DFT results

| crystal | space group | system | theory | remark | result | expt. |
|---|---|---|---|---|---|---|
| Ba3MgZn2Cu6 | C2/m | - | HSE | - | calculated electronic band gap 0.00 eV | - |
| ScPd2Zn3 | P6/mmm | - | HSE | - | calculated electronic band gap 0.00 eV | - |
| HfZr4TiN6 | P4mm | - | GGA-PBEsol | - | B0 272 GPa | - |
| HfV3O8 | Immm | - | SevenNet-0 (machine-learned potential) | doubtful: the cell and its end members may not have kept one structure | VO2–HfO2 mixing energy (P42/mnm endmembers as reference) 20.02 meV/atom | - |
| ZrCuAl | Imma | - | GGA-PBEsol | - | magnetic moment per atom 0.19 μB/atom | - |
| fluorite-type PtSn2 | Fm-3m | - | TPSS | doubtful | DOS within ~0.4 eV of EF 0.427 states/eV per atom | - |
| RbTlTe | R3m | - | GGA-PBEsol | without LO-TO splitting | highest optical phonon frequency at Γ 100 cm^-1 | - |
| ScCo2Al | Fm-3m | lattice fixed to that of ScCo2Sn | HSE03 | - | magnetic moment per atom 0.82 μB/atom | - |
| RuIrNi2Si8 | P4/mmm | - | PET-OMat-S (machine-learned potential) | - | formation enthalpy -0.39 eV/atom | - |
| LuFCl2 | C2/c | at 8 GPa | HSE | - | calculated Eg^dir 6.398 eV | - |
| MgGa2PbN4 | I-42m | - | PET-OMAD-S (machine-learned potential) | - | B0 140 GPa | - |
| Ba2IrZnO6 | Fm-3m | at 12 GPa | LDA (VWN) | not the ground state | DOS within ~0.2 eV of EF 0.691 states/eV per atom; spin polarization near the Fermi level 20.27 %; largest atomic spin magnetic moment 0.658 Bohr magnetons | - |
| FeGeF6 | R-3 | - | r2SCAN+rVV10 | doubtful: the run may have ended in a false, metastable or unconverged electronic or spin state | DOS within ~0.2 eV of EF 0.660 states/eV per atom; spin polarization near the Fermi level -100 % | - |
| Cu3Au-type PtCu3 | - | ε_biax = -1.2% in the (001) plane | HSE | without LO-TO splitting | highest optical phonon frequency at Γ 230 cm^-1 | - |
| ScSeO3Cl | P2_1/m | - | r²SCAN | - | static εr 10.1 | - |
| Y3AlN4 | R3m | - | GGA-PBEsol | - | softest optical mode frequency at q = 0 (negative if unstable) 47.62 cm^-1 | - |
| In3Ga2AlAs6 | C222 | - | r²SCAN | without LO-TO splitting | highest optical phonon frequency at Γ 342 cm^-1 | - |
| Ca4BiTe2Cl | I4/mmm | - | HSE | - | calculated Eg^dir 1.821 eV | - |
| HgSe | Pnma | ε_biax = -2.25% in the (100) plane | r2SCAN+D3(BJ) | - | atomic volume 27.1 A^3/atom | unstrained HgSe (F-43m): volume = 28.07 Å³/atom (diffraction) |
| TaCo2B2 | I4/mmm | ε_biax = -1.5% in the (110) plane | TASK | - | DOS within ~0.2 eV of EF 0.443 states/eV per atom | - |
| ordered Na0.5Li0.5CaSb0.25As0.25P0.5 | Pm | - | PET-MAD-S 1.6 (machine-learned potential) | - | VRH shear modulus G 20.70 GPa; aggregate Young's modulus Y (VRH) 52.34 GPa; highest phonon frequency at q = 0 for the cell used in the calculation 320.5 cm^-1; NaLiCa2AsP–NaLiCa2SbP mixing energy (Pm endmembers as reference) 2.343 meV/atom; polycrystalline Poisson's ratio ν (Hill average) 0.264; polycrystalline longitudinal sound velocity 5.075 km s⁻¹ | - |
| V2Al | Cmcm | - | PET-MAD-S 1.6 (machine-learned potential) | without LO-TO splitting | highest optical phonon frequency at Γ 392 cm^-1 | - |
| HfZr2O6 | P-31m | - | GGA-PBEsol | - | calculated Eg^dir 3.654 eV | - |
| MgGaAsO | Pca21 | - | GGA-PBEsol | - | softest optical mode frequency at q = 0 (negative if unstable) 67.75 cm^-1 | - |
| ordered Mg0.25Cd0.75O | I4/mmm | - | r²SCAN | - | calculated Eg^dir 1.813 eV | - |
| ordered Ba2Sb0.5As0.5 | Cmcm | - | rVV10 | doubtful: it includes the strain energy of another functional's geometry | formation enthalpy -0.87 eV/atom | - |
| YScO4 | Cm | ε_biax = +1% in the (010) plane | r²SCAN | - | longest Y bond length in the first coordination shell 2.380 Å; out-of-plane strain normal to (010) -1.101 % | - |
| NbPdGa | P6_3/mmc | - | mBEEF | - | atomic volume 15.5 A^3/atom | - |
| BeZn3S3Se | R3m | - | r²SCAN | - | harmonic mean of the directional hole effective masses 0.433 mₑ | - |
| RbBeSb | P-6m2 | - | RPA@r2SCAN | - | formation enthalpy -0.35 eV/atom | - |
| SrMgAu2Ga2 | P-3m1 | - | vdW-DF-cx | - | atomic volume 21.4 A^3/atom | - |
| Pd3TeSe5 | R3 | - | GGA-PBEsol | - | formation enthalpy -0.34 eV/atom | - |